Q: What does r²SCAN+rVV10 give for SnGeSe2S in P21?
A: The D_calc is 4.774 g/cc, the average nearest-neighbor distance is 2.383 Å, the cell length a is 7.087 Å, the cell length b is 10.44 Å, the cell length c is 7.423 Å and the lattice angle β of the conventional cell is 105.0 deg.

Task: estimate the MACE-MPA-0 (machine-learned potential) result for MgAuIn in F-43m.
Answer: vL (polycrystal) 3.091 km s⁻¹, polycrystalline shear wave velocity 1.493 km s⁻¹ and elastic-constant Debye temperature TD 174.7 K

Q: What does r²SCAN+rVV10 give for NbRh8 in I4/mmm?
A: The ΔHf is -0.2 eV/atom.

Q: What does r²SCAN+D4 give for CaCu2S2 in P-3m1?
A: The calculated bandgap energy is 1.7 eV.

Task: estimate the DFT (r2SCAN) result for a (10-10)-oriented surface of RhNi2Te6 in P-31m (t_film = 17.5 Å).
Answer: DOS near EF (about ±0.2 eV) 0.498 states/eV per atom

Task: estimate the DFT (PBEsol) result for a (010)-oriented surface of Ag4SiSe4 in Cm (t_film = 8.8 Å).
Answer: E_vac − E_CBM 5.1 eV

Task: estimate the DFT (PBEsol) result for a neutral N vacancy (site 2 of 4) in ZrTi2N3 in P-3m1 (48-atom cell, from the pure elements).
Answer: defect formation enthalpy ΔHf 2.8 eV

Q: What does DFT (r2SCAN) give for a (11-20)-oriented surface of Sc2ZrN2 in R-3m (t_film = 8.0 Å)?
A: The surface formation energy is 2.2 J m⁻².

Q: What does DFT (PBEsol) give for the point defect Vac_Sr[0] (site 2 of 2) in Sr3ScTa2O9 in P-3m1 (pure-element reservoirs, 30-atom supercell)?
A: The defect formation enthalpy ΔHf is 2.0 eV.

Q: What does DFT (PBEsol) give for ZrAuGa in F-43m?
A: The electron effective mass m* is 0.37 m₀.

Task: estimate the optB88-vdW result for a (100)-oriented surface of ordered In0.5Al0.5S in C2 (t_film = 20.0 Å).
Answer: calculated min. direct gap 1.254 eV

Q: What does hybrid DFT (HSE06) give for YCuSi in P4/nmm?
A: The DOS near EF (about ±0.4 eV) is 0.258 states/eV per atom.

Task: estimate the hybrid DFT (HSE06) result for the point defect Ge_Sn in CsKZnSn in P21/m (on 1 of 8 sublattice sites).
Answer: calculated widest DOS gap near the Fermi level EF 0.557 eV and calculated E_gap (HOMO-LUMO) 0.557 eV

Task: estimate the hybrid DFT (HSE06) result for the point defect Al_As[0] (site 1 of 5) in In2GaAl2As5 in Imm2 (pure-element reservoirs, 30-atom supercell) (remark: doubtful: it includes the strain energy of another functional's geometry).
Answer: defect formation enthalpy ΔHf 3.5 eV

Task: estimate the rVV10 result for Sc2Ni4GaGe3 in P-4m2.
Answer: DOS near EF (about ±0.4 eV) 0.621 states/eV per atom

Q: What does DFT (r2SCAN) give for a neutral F vacancy (next to 2 Cd) in CsK2CdF5 in Immm (36-atom cell)?
A: The maximum host-atom displacement is 0.216 Å.

Task: estimate the DFT (PBEsol) result for the point defect Cu_Au in 2H-Au (on 1 of 36 sublattice sites) (remark: doubtful).
Answer: substitution energy 0.0 eV

Task: estimate the rev-vdW-DF2 result for SnAsS in P-1.
Answer: atomic volume 27 Å^3/atom

Task: estimate the DFT (LDA) result for the (100) surface of RbAu2PSe4 in I222 (12.8 Å film).
Answer: E_vac − E_CBM 3.5 eV

Task: estimate the DFT (r2SCAN) result for the point defect Vac_La[0] (next to 1 As, 2 S and 3 Te) in La8AsTe4S3 in R-3m (pure-element reservoirs, 32-atom supercell).
Answer: defect formation enthalpy ΔHf 2.6 eV

Q: What does r²SCAN+D3(BJ) give for a two-dimensional crystal of SnPtO4 in C2/m (1L)?
A: The E_vac − E_CBM is 5.2 eV.

Q: What does DFT (LDA) give for a two-dimensional crystal of Ge6SnTe8 in R-3 (1L) (remark: doubtful: it includes the strain energy of another functional's geometry)?
A: The ΔHf is 0.1 eV/atom.

Q: What does HSE03 give for HfTi2N3 in P4/nmm?
A: The DOS near EF (about ±0.4 eV) is 0.331 states/eV per atom.

Q: What does DFT (PBEsol) give for a (001)-oriented surface of TiNiP in Pnma (t_film = 10.3 Å)?
A: The DOS near EF (about ±0.2 eV) is 0.906 states/eV per atom.

Task: estimate the hybrid DFT (HSE06) result for a (100)-oriented surface of Sr2Ag2NiO2Se2 in I4/mmm (t_film = 4.0 Å).
Answer: magnetic moment per atom 0.2 μB/atom

Q: What does hybrid DFT (HSE06) give for a neutral Cu-on-Ni antisite in NiCu2Si in I-4m2 (32-atom cell, from the pure elements) (remark: doubtful: it includes the strain energy of another functional's geometry)?
A: The defect formation enthalpy ΔHf is 0.5 eV.

Q: What does HSE06+D3(BJ) give for NbWS2Se2 in C2/m (remark: doubtful: it includes the strain energy of another functional's geometry)?
A: The ΔHf is -0.9 eV/atom.

Q: What does DFT (PBEsol) give for the (110) surface of Ti2CO in I41/amd (4.5 Å film)?
A: The work function Φ is 3.3 eV.

When Ti2In5 (P4/mbm) is measured, a = 10.004, c = 2.998 Å (single crystal, X-ray diffraction).
Task: estimate the DFT (r2SCAN) result for Ti2In5 in P4/mbm.
Answer: cell length a 10.04 Å and cell length c 2.985 Å

Task: estimate the hybrid DFT (HSE06) result for the point defect Vac_Si[0] in Mg2Ir2Si in P4/mbm (pure-element reservoirs, 40-atom supercell) (remark: doubtful: it includes the strain energy of another functional's geometry).
Answer: defect formation enthalpy ΔHf 2.7 eV

Task: estimate the hybrid DFT (HSE06) result for the point defect In_Mo (site 2 of 2) in ZrWMo2S8 in P3m1 (on 1 of 8 sublattice sites).
Answer: DOS near EF (about ±0.4 eV) 0.156 states/eV per atom

Q: What does SG4 give for the (11-20) surface of RaGaAs in P3m1 (6.5 Å film)?
A: The E_vac − E_CBM is 2.6 eV.